First-principles data

GaZnIr₂ (P4/mmm) (cell parameters taken from Ir₂ZnAl) was studied in r²SCAN+SOC, where its density of states within about 0.2 eV of the Fermi energy equals 0.227 states/eV per atom and its average vF equals 9.207 10⁵ m/s.

Within vdW-DF-cx, Pt₆CaB₂ (P6/mmm) is found to have a density of states within about 0.2 eV of the Fermi energy of 0.285 states/eV per atom.

Within HSEsol, MgTiPdIn (P4mm) (on the lattice of MgTiCuIn) is found to have a density of states within about 0.2 eV of the Fermi energy of 0.506 states/eV per atom and an average vF of 4.955 10⁵ m/s.

Within LDA, Hg7Cu (Fmmm) is found to have a density of states within about 0.2 eV of the Fermi energy of 0.314 states/eV per atom.

Ir7Rh (Fm-3m) was studied in PBEsol, where its density of states within about 0.2 eV of the Fermi energy equals 0.952 states/eV per atom, its VRH shear modulus G equals 237.0 GPa, its Young's modulus (Voigt–Reuss–Hill average) equals 587.9 GPa, its elastic constant C11 equals 630.2 GPa, its elastic constant C12 equals 250.5 GPa and its elastic constant C44 equals 274.9 GPa.

BiNiSc₂ (Amm2) was studied in r²SCAN+rVV10, where its density of states within about 0.2 eV of the Fermi energy equals 0.489 states/eV per atom and its average vF equals 3.246 10⁵ m/s.

Experimentally, unstrained AlMnGe (P4/nmm) has an ordered moment of 1.4 μB (powder, for Mn, neutron diffraction). Cu2Sb-type AlMnGe (P4/nmm) (+1% (110) biaxial strain) was studied in rev-vdW-DF2, where its density of states within about 0.2 eV of the Fermi energy equals 0.617 states/eV per atom, its spin polarization near EF equals -35.78 %, its maximum atom-resolved spin moment equals 1.857 Bohr magnetons, its total energy per atom referenced to zero strain equals 2.448 meV/atom and its average of the two in-plane principal stresses (tension taken as positive) equals 2.650 GPa.

Within PBEsol, Ni₂PdIrSi₂ (P4mm) is found to have a density of states within about 0.2 eV of the Fermi energy of 0.357 states/eV per atom, a VRH shear modulus G of 76.97 GPa, a Young's modulus (Voigt–Reuss–Hill average) of 208.5 GPa, an elastic constant C11 of 286.7 GPa, an elastic constant C12 of 224.5 GPa and an elastic constant C13 of 184.9 GPa.

Al₃CoPt₂ (P4/mmm) (-0.75% uniaxial strain parallel to [110]) was studied in LDA, where its density of states within about 0.2 eV of the Fermi energy equals 0.511 states/eV per atom.

Within PBEsol+SOC, GeSiC (P3m1) (under an applied pressure of 6 GPa) is found to have a density of states within about 0.2 eV of the Fermi energy of 0.193 states/eV per atom.

Within HSE06, ordered Sn₀.₂₅Si₀.₂₅Ge₀.₅ (P3m1) is found to have a density of states within about 0.2 eV of the Fermi energy of 0.014 states/eV per atom.

CaMgZnAl (F-43m) (at 1.5 GPa) was studied in WC, where its density of states within about 0.2 eV of the Fermi energy equals 0.294 states/eV per atom and its average vF equals 9.423 10⁵ m/s.

AlRhW (P3₁12) was studied in WC, where its density of states within about 0.2 eV of the Fermi energy equals 0.592 states/eV per atom.

Al₂ZnAgCa (Imm2) (cell parameters taken from SrAgZnAl₂) was studied in WC, where its density of states within about 0.2 eV of the Fermi energy equals 0.452 states/eV per atom.

Al₃Ag (P4/nmm) was studied in r²SCAN-L (remark: doubtful: the k-mesh, or the interpolation on it, may be too coarse), where its density of states within about 0.2 eV of the Fermi energy equals 0.308 states/eV per atom.

Within rVV10, GaZnHfMg (Pmmm) is found to have a density of states within about 0.2 eV of the Fermi energy of 0.351 states/eV per atom and an average vF of 6.249 10⁵ m/s.

Within HSE06, Y2Au2Te (P-6m2) is found to have a density of states within about 0.2 eV of the Fermi energy of 0.670 states/eV per atom, a VRH shear modulus G of 11.97 GPa, a Young's modulus (Voigt–Reuss–Hill average) of 33.94 GPa, an elastic constant C11 of 114.2 GPa, an elastic constant C12 of 84.75 GPa and an elastic constant C13 of 43.78 GPa.

Ti₂P (P-62m) was studied in LDA, where its density of states within about 0.2 eV of the Fermi energy equals 1.024 states/eV per atom.

In experiments on unstrained FeLaO3 (orthorhombic perovskite, Pnma), the ordered moment is 4.6 μB (for Fe). rhombohedral FeLaO₃ (+2.4% (0001) biaxial strain) was studied in PBEsol+SOC, where its density of states within about 0.2 eV of the Fermi energy equals 0.543 states/eV per atom, its maximum atom-resolved spin moment equals 3.333 Bohr magnetons and its magnitude of the largest atomic orbital magnetic moment equals 0.054 Bohr magnetons.

Within LDA (VWN), AlAg₂Cu₂ (I4/mmm) is found to have a density of states within about 0.2 eV of the Fermi energy of 0.255 states/eV per atom.

Pt₂Ta (I4/mmm) was studied in rev-vdW-DF2, where its density of states within about 0.2 eV of the Fermi energy equals 0.407 states/eV per atom, its average vF equals 5.187 10⁵ m/s, its VRH shear modulus G equals 74.94 GPa, its Young's modulus (Voigt–Reuss–Hill average) equals 205.5 GPa, its elastic constant C11 equals 310.5 GPa and its elastic constant C12 equals 283.4 GPa.

Within revTPSS, Al₃Cu₃Ni₂ (P-62m) is found to have a density of states within about 0.2 eV of the Fermi energy of 0.303 states/eV per atom.

AuCuPd₂V₆ (Amm2) (ε = -3% along [001], all other strain components zero) was studied in r2SCAN, where its density of states within about 0.2 eV of the Fermi energy equals 0.781 states/eV per atom, its total energy per atom referenced to zero strain equals 9.065 meV/atom and its uniaxial normal stress (compression negative) equals -7.540 GPa.

Mo3N (P-6m2) was studied in PBEsol, where its density of states within about 0.2 eV of the Fermi energy equals 1.129 states/eV per atom and its average vF equals 2.948 10⁵ m/s.